Computed values

Task: estimate the LAK result for FeIr2Rh (I-4m2).
Answer: magnetic moment 0.95 μB per atom

Q: What does DFT (r2SCAN) give for orthorhombic ordered MgSe$_{0.25}$Te$_{0.75}$ (Cmmm, no. 65)?
A: The θ$_D$ from the mean sound velocity is 314.2 K.

As measured, SrSb2O6 (P-31m) has a volume of 14.35 Å³/atom (294 K, diffraction).
Task: estimate the DFT (PBEsol) result for PbSb2O6-type SrSb$_2$O$_6$.
Answer: cell volume per atom 14.6 Å3/atom

Task: estimate the PET-OMat-S (machine-learned potential) result for orthorhombic Y$_4$HfZrP$_6$ (Cmmm, no. 65).
Answer: polycrystalline transverse sound velocity 3.459 km/s and θ$_D$ from the mean sound velocity 413.6 K

Q: What does r2SCAN+SOC give for YB (Cmcm) (remark: without LO-TO splitting)?
A: The maximum zone-center phonon frequency (no LO-TO splitting) is 951 1/cm.

Task: estimate the DD-r2SCANH result for tetragonal InAsO$_4$ (I$\bar{4}$, no. 82).
Answer: calculated smallest direct gap 7.334 eV

Task: estimate the DFT (PBEsol) result for tetragonal ordered Cs$_{1.5}$Rb$_{0.5}$Te (P$\bar{4}$m2, no. 115) ((001) in-plane biaxial strain of +0.75%).
Answer: static relative permittivity 6.3

Task: estimate the BEEF-vdW result for orthorhombic MoIrGe (Imma, no. 74).
Answer: electronic density of states near the Fermi level (within about 0.2 eV) 0.607 states/eV per atom

Task: estimate the PET-OMat-S (machine-learned potential) result for tetragonal Ni$_2$CuSi (I4/mmm, no. 139).
Answer: cell volume per atom 11.0 Å3/atom

Q: What does DFT (LDA) give for triclinic V$_{10}$NiPt (P$\bar{1}$, no. 2)?
A: The calculated VBM–CBM gap is 0.00 eV.

Q: What does PET-OMat-S (machine-learned potential) give for tetragonal CaNiMnGe$_2$ (I$\bar{4}$m2, no. 119) (remark: without LO-TO splitting)?
A: The maximum zone-center phonon frequency (no LO-TO splitting) is 268 1/cm.

Q: What does AM05 give for monoclinic HfTiCN (P2/m, no. 10)?
A: The electronic density of states near the Fermi level (within about 0.2 eV) is 0.297 states/eV per atom.